Simulation summary

compound & symmetry & case & theory & remark & result & experiment \\
\hline
Sn5Ge8Si & Imm2 & - & r²SCAN & - & a-axis length 4.216 angstrom; unit-cell parameter b 4.229 angstrom; unit-cell edge length c 42.08 angstrom & - \\
orthorhombic ordered Hf0.5Ti0.5Si2 & F222, No. 22 & (110) facet, film thickness 4.2 Å & GGA-PBEsol & - & electronic density of states near the Fermi level (within about 0.2 eV) 0.454 states/eV per atom & - \\
Nb5W3 & P4/mmm & (110) surface, 11.4 Å film & r²SCAN & - & theoretical bandgap 0.00 eV & - \\
tetragonal ordered Mg0.4Cd0.6Se & I-4m2, No. 119 & substitutional I on the Se site (site 1 of 3), 1-in-25 replacement & r²SCAN & - & a-axis length 4.316 angstrom; unit-cell edge length c 30.41 angstrom; mean dopant-site bond length (CN = 4) 3.026 angstrom; volume change per atom 1.977 % & - \\
monoclinic ordered Hf0.5Zr0.5TaNb & Cm, No. 8 & - & GGA-PBEsol & - & V/N 18.8 Å3/atom & - \\
In3GaPAs3 & Cm & (010) surface, 4.2 Å film & PET-OMat-S (machine-learned potential) & - & surface energy 0.39 J/m2 & - \\
Zr6S3Se8Cl & - & sheet, middle pair & HSE06 & doubtful & vacuum work function 5.01 eV & - \\
monoclinic cobalt chromium oxide CoCrO4 & C2/c, No. 15 & substitutional vanadium on the Cr site, 1-in-6 replacement & r²SCAN & doubtful: the cells may be in different spin or electronic states, so their differences needn't come from the stated change & a-axis length 5.467 angstrom; unit-cell parameter b 8.112 angstrom; unit-cell edge length c 6.081 angstrom; mean dopant-site bond length (CN = 4) 1.722 angstrom; volume change per atom -3.128 % & - \\
rhombohedral ordered InP0.25As0.75 & R-3m, No. 166 & (11-20) facet, film thickness 7.9 Å & GGA-PBEsol & - & electronic density of states near the Fermi level (within about 0.2 eV) 0.432 states/eV per atom & - \\
B2 PdCu & Pm-3m & - & r²SCAN & - & electronic density of states near the Fermi level (within about 0.4 eV) 0.985 states/eV per atom & - \\
cubic Mg2SiO4 & Fd-3m, No. 227 & - & GGA-PBEsol & - & CBM effective mass 0.39 m_e & - \\
Ca2Cu3Ga2 & C2/m & Sn substituting for Ga, 1 in 8 & GGA-PBEsol & - & substitution energy 0.07 eV & - \\
cubic intermetallic ZrAuZn2 & F-43m, No. 216 & (110) facet, film thickness 11.4 Å & HSE06 & - & electronic density of states near the Fermi level (within about 0.2 eV) 0.261 states/eV per atom & - \\
monoclinic ordered CuAlS0.5Te1.5 & C2, No. 5 & - & MACE-MPA-0 (machine-learned potential) & - & enthalpy of formation -0.45 eV/atom & - \\
tetragonal intermetallic Nb2IrRh & P4/mmm, No. 123 & substitutional Hf on the Nb site, 1-in-16 replacement & BEEF-vdW & - & electronic density of states near the Fermi level (within about 0.4 eV) 0.852 states/eV per atom & - \\
cubic nickel silicide Ni2Si & Fm-3m, No. 225 & (111) facet, film thickness 12.1 Å & GGA-PBEsol & - & electronic density of states near the Fermi level (within about 0.2 eV) 0.474 states/eV per atom & - \\
orthorhombic GaPbBO4 & Pnma, No. 62 & substitutional Si on the Ga site, 1-in-4 replacement & r²SCAN & - & substitution energy -0.52 eV & - \\
FeNiNa2F7 weberite & - & substitutional Ga on the Ni site, 1-in-4 replacement & HSEsol & not the ground state & theoretical max. energy gap near EF 3.002 eV; theoretical occupied-unoccupied gap 0.000 eV; total magnetization of the cell 25 μB; maximum spin magnetic moment on a single atom 4.121 μB & - \\
monoclinic Y4PSe2S & P2/m, No. 10 & substitutional Cl on the S site, 1-in-4 replacement & r²SCAN+SOC & doubtful: it includes the strain energy of another functional's geometry & substitution energy 1.82 eV & - \\
trigonal As & P-3m1, No. 164 & sheet, 4 layers thick & HSE06+D3(BJ) & - & theoretical Eg (direct) 1.572 eV & bulk As (Cmce): band gap 0.29 eV (quoted from a scanning tunnelling study) \\
cubic intermetallic HfIrCu4 & F-43m, No. 216 & neutral Cu vacancy, 24-atom simulation cell, with respect to the elemental phases & r²SCAN+SOC & doubtful: it includes the strain energy of another functional's geometry & ΔEf 1.05 eV & - \\
orthorhombic CdBeSi2P4 & Ama2, No. 40 & - & r²SCAN & - & enthalpy of formation -0.20 eV/atom & - \\
HfZrMoRh & F-43m & neutral Zr vacancy, 32-atom cell & GGA-PBEsol & - & electronic density of states near the Fermi level (within about 0.4 eV) 0.975 states/eV per atom & - \\
TiNbVIr & F-43m & (110) surface, 8.7 Å film & r²SCAN & - & surface energy 2.56 J/m2 & - \\
Cu3In & I4/mmm & (100) surface, 3.8 Å film & r²SCAN & - & surface energy 1.18 J/m2 & - \\
trigonal barium tantalum titanium oxide Ba3Ta2TiO9 & P-3m1, No. 164 & neutral Ta vacancy, supercell size: 45 atoms & r²SCAN+SOC & - & electronic density of states near the Fermi level (within about 0.4 eV) 0.148 states/eV per atom & - \\
orthorhombic PtSiS & Pca21, No. 29 & - & GGA-PBEsol & - & bulk modulus 166 GPa & - \\
CaTi2O4-type Al2MgO4 & - & substitutional Ge on the O site (next to 3 Al), 1-in-24 replacement & HSE06 & - & theoretical max. energy gap near EF 3.150 eV; theoretical occupied-unoccupied gap 1.726 eV & - \\
monoclinic rubidium thallium cadmium selenide RbTlCdSe2 & C2/m, No. 12 & (010) facet, film thickness 8.8 Å & r²SCAN & - & CBM depth below vacuum 2.07 eV & - \\
trigonal magnesium lanthanum iridium germanide MgLaIr2Ge2 & P-3m1, No. 164 & (10-10) facet, film thickness 11.2 Å & GGA-PBEsol & - & surface energy 1.69 J/m2 & - \\
cubic NiSeS & P213, No. 198 & (001) facet, film thickness 14.2 Å & r²SCAN & - & electronic density of states near the Fermi level (within about 0.2 eV) 0.706 states/eV per atom & - \\
monoclinic ordered Sr0.5Ca0.5Si0.25Ge0.75N & Pm, No. 6 & - & HSE06 & doubtful: it includes the strain energy of another functional's geometry & energy of mixing ΔE_mix (reference states: SrCaGe2N2 and SrCaSi2N2, both in space group P21/m) 8.146 meV per atom & - \\